Simulation summary

Calculations on (AsBr3)(BrCl)3 in R3 with rev-vdW-DF2 yield a ΔEf of -0.2 eV atom⁻¹.

With r2SCAN+rVV10, we obtain for KHf3Bi5 in P6/mmm (non-spin-polarized) a ΔEf of -0.3 eV atom⁻¹.

With r2SCAN, we obtain for RuZn3 in I4/mmm a ΔEf of -0.1 eV atom⁻¹.

Calculations on Th2Sb2TeSe in P4mm with r2SCAN+rVV10 yield a ΔEf of -1.3 eV atom⁻¹.

With r2SCAN, we obtain for PaRuB2 in Pnma a ΔEf of -0.6 eV atom⁻¹.

Calculations on YbCu2Al2 in I4/mmm with r2SCAN yield a ΔEf of -0.4 eV atom⁻¹.

Calculations on cesium metagermanate in C2/m with r2SCAN+rVV10 yield a ΔEf of -2.0 eV atom⁻¹.

Calculations on NaLa(SO4)2·H2O in P3121 with r2SCAN yield a ΔEf of -2.0 eV atom⁻¹.

With r2SCAN, we obtain for Nd6Ti8O25 in P-1 a ΔEf of -3.5 eV atom⁻¹.

With r2SCANh, we obtain for NaIBr2 in R-3m a ΔEf of -0.9 eV atom⁻¹.

Calculations on LiTlO2 in R-3m with r2SCAN yield a ΔEf of -1.2 eV atom⁻¹.

Calculations on TiPtAl in P63/mmc with r2SCAN yield a ΔEf of -1.0 eV atom⁻¹.

With r2SCAN, we obtain for thorium monoselenide in P63/mmc a ΔEf of -1.7 eV atom⁻¹.

With r2SCAN, we obtain for PdHg2 in P4/mmm a ΔEf of -0.2 eV atom⁻¹.

With optB86b-vdW, we obtain for HgZnO2 in P-4m2 a ΔEf of -0.9 eV atom⁻¹.

Calculations on tungsten dioxydiiodide in Imm2 with HSE06+D3 yield a ΔEf of -1.2 eV atom⁻¹.

Calculations on CdSbAsO6 in P312 with r2SCAN yield a ΔEf of -1.5 eV atom⁻¹.

Calculations on PaH2 in Fm-3m (no spin) with r2SCAN yield a ΔEf of -0.2 eV atom⁻¹.

With r2SCAN, we obtain for K4Ge2SiTe6 in P21 a ΔEf of -0.7 eV atom⁻¹.

Calculations on CaHAsO4 in P1 with r2SCAN yield a ΔEf of -2.0 eV atom⁻¹.

Calculations on NaSn2F5 in I4/mmm with r2SCAN+rVV10 yield a ΔEf of -2.6 eV atom⁻¹.

With r2SCAN+rVV10, we obtain for Mg2Zn2Ta2O9 in P3c1 a ΔEf of -2.7 eV atom⁻¹.

With r2SCAN, we obtain for La2Y2OsBr4 in C2/c a ΔEf of -1.5 eV atom⁻¹.

Calculations on Ag2MnHfSe4 in Pm with r2SCAN+rVV10 yield a ΔEf of -0.8 eV atom⁻¹.

Calculations on thorium(IV) nitride in R-3m with r2SCAN yield a ΔEf of -1.8 eV atom⁻¹. When it is measured, the formation enthalpy is -1315 kJ/mol (298.15 K, National Bureau of Standards evaluation of thermochemical measurements).

Calculations on Rb2In5As in P4/nmm with r2SCAN yield a ΔEf of -0.3 eV atom⁻¹.

Calculations on BaCO3 in R32 with r2SCAN yield a ΔEf of -2.4 eV atom⁻¹. In experiments on BaCO3 (witherite, Pnma), the formation enthalpy is -1219 kJ/mol (298 K).

With LDA, we obtain for lead hafnate in Amm2 a ΔEf of -2.8 eV atom⁻¹.

Calculations on ScMnB2 in Pnma (no spin) with r2SCAN yield a ΔEf of -0.6 eV atom⁻¹.

With r2SCAN+rVV10, we obtain for KNa2Au3Bi2 in R-3m a ΔEf of -0.4 eV atom⁻¹.

Calculations on palladium hydride in Fm-3m with r2SCAN+rVV10 yield a ΔEf of -0.1 eV atom⁻¹.

Calculations on MgPd2In2 in P-3m1 with r2SCAN+rVV10 yield a ΔEf of -0.6 eV atom⁻¹.